| crystal | space group | case | method | remark | ΔEf [eV atom⁻¹] | observed |
|---|---|---|---|---|---|---|
| Cd₂AsCl | No. 160 | - | PET-MAD-S 1.6 (machine-learned potential) | - | -0.53 | - |
| TiPdSi2 | P21/m | - | PET-OMat-S (machine-learned potential) | - | -0.49 | - |
| YTe₃ | No. 63 | - | PBE+D3(BJ) | - | -0.98 | - |
| NbWS4 | Cm | - | DFT (PBE) | doubtful: it includes the strain energy of another functional's geometry | -0.92 | - |
| Bi4TeS3Se2 | P2/m | - | PBE+D3(BJ) | - | -0.37 | - |
| GaAlN2 | P3m1 | - | DFT-LDA | - | -1.27 | - |
| Al₂In₂GaAs₂Sb₃ | No. 6 | - | DFT (PBEsol) | - | -0.15 | - |
| ZrSn₃Se₈ | No. 164 | - | PBE+D3(BJ) | - | -0.57 | - |
| TaWS₂Te₂ | No. 8 | isolated sheet, 1 layer | DFT-LDA | doubtful: it includes the strain energy of another functional's geometry | -0.55 | - |
| PbSiS₃ | No. 161 | - | DFT (r2SCAN) | doubtful: it includes the strain energy of another functional's geometry | -0.58 | - |
| InTe | No. 140 | - | DFT (PBEsol) | - | -0.25 | formation enthalpy -17.2 kcal/mol (298 K) |
| CrSbS₃ | No. 156 | isolated sheet, 1 layer | rev-vdW-DF2 | - | -0.31 | - |
| InPb₄Te₅ | No. 139 | - | DFT (PBE) | doubtful: it includes the strain energy of another functional's geometry | -0.36 | - |
| Bi₂Te₃ | No. 166 | isolated sheet, 1 layer | DFT-LDA | - | -0.14 | - |
| SnSiO₄ | No. 150 | - | DFT-LDA | doubtful: it includes the strain energy of another functional's geometry | -2.19 | - |
| MgGeAs₂ | No. 122 | - | r²SCAN+rVV10 | - | -0.35 | - |
| Ba₂Se₃S | No. 7 | - | DFT-LDA | - | -1.46 | - |
| BaAg₂O₂ | No. 141 | - | DFT (PBEsol) | - | -1.14 | - |
| Bi₄Sb₂S₉ | - | isolated sheet | PET-OMAD-S (machine-learned potential) | - | -0.34 | - |
| CsBSe₃ | No. 14 | - | AM05 | - | -0.59 | - |
| ZrO₂ | No. 29 | - | DFT-LDA | doubtful: it includes the strain energy of another functional's geometry | -3.87 | ZrO2 (P21/c): formation enthalpy -1101 kJ/mol (at 298.15 K) |
| InTaO₂S₂ | No. 65 | - | SevenNet-l3i5 (machine-learned potential) | - | -1.33 | - |
| tetradymite-type Sb₂SeTe₂ | - | isolated sheet, 1 layer | DFT-LDA | doubtful: it includes the strain energy of another functional's geometry | -0.12 | - |
| In₂PSb | No. 166 | - | DFT (PBEsol) | doubtful: it includes the strain energy of another functional's geometry | 0.00 | - |